Calculated properties

Ca4BiNbS8 (calcium bismuth niobium sulfide) in C2/m was studied in PET-MAD-S 1.6 (machine-learned potential), where its arithmetic mean of the Voigt and Reuss shear moduli equals 20.81 GPa and its isotropic Young's modulus in the Voigt–Reuss–Hill (VRH) scheme equals 54.25 GPa.

Within DFT (PBE), RbO4Cl in F-43m (-1.2% biaxial strain in the (001) plane) is found to have a volume per atom of 20 Å³/atom. Experiment gives unstrained RbO4Cl (F-43m) a volume of 18.65 Å³/atom (diffraction).

2H-ScCuO2 in P63/mmc (+0.8% biaxial strain in the (0001) plane) was studied in DFT (PBE), where its strain energy equals 0.923 meV/atom and its average in-plane normal stress (+ tensile, − compressive) equals 1.686 GPa.

HfWN in P31m was studied in DFT (r2SCAN), where its lattice parameter a equals 5.302 Å, its cell parameter along the c axis equals 4.969 Å, its density equals 15.50 g cm⁻³, its average nearest-neighbor distance ⟨dNN⟩ equals 2.134 Å, its distance from nitrogen to the closest atom in its first coordination shell equals 2.075 Å and its distance from nitrogen to the furthest atom in its first coordination sphere equals 2.221 Å.